Simulation summary

GaAl2N3 in #21, at a pressure of 2.5 GPa by DFT (LDA) -> theoretical band gap 3.30 eV; vs observed: GaAl2N3 (alloy, P63mc): band gap 4.87 eV (film, optical transmittance and reflectance)
Na3F2Cl in C2/m by DFT-PBEsol (remark: doubtful) -> hole effective mass (harmonic mean over directions) 4.659 m₀
β-tin in #141 by TPSS -> volume 27.6 Å^3/atom; vs observed: volume 27.05 Å³/atom (diffraction)
L10 PtFe by DFT-PBE -> average DOS within approximately ±0.4 eV of the Fermi level 1.108 states/eV per atom, maximum local spin moment 3.003 μB; vs observed: ordered moment 2.8 μB (for Fe, by neutron diffraction, on a bulk sample)
Na3BS3 in C2/c by DFT-PBEsol (remark: without LO-TO splitting) -> highest Γ-point phonon frequency 797 cm-1
Cd2Zn2S3Se in #156, ε_biax = +1.5% in the (0001) plane, all other strains zero by MACE-MPA-0 (machine-learned potential) (remark: without LO-TO splitting) -> highest Γ-point phonon frequency 294 cm-1
BiAl3O6 in #146 by LAK (remark: doubtful: it includes the strain energy of another functional's geometry) -> formation energy -2.66 eV per atom
In2Al2AsSb3 in #25, ε_biax = +1.6% in the (100) plane, all other strains zero by DFT-PBEsol -> mean nearest-neighbour distance 2.678 Å, d_min(In–first shell) 2.705 Å, maximum first-shell In–neighbour separation r_max 2.824 Å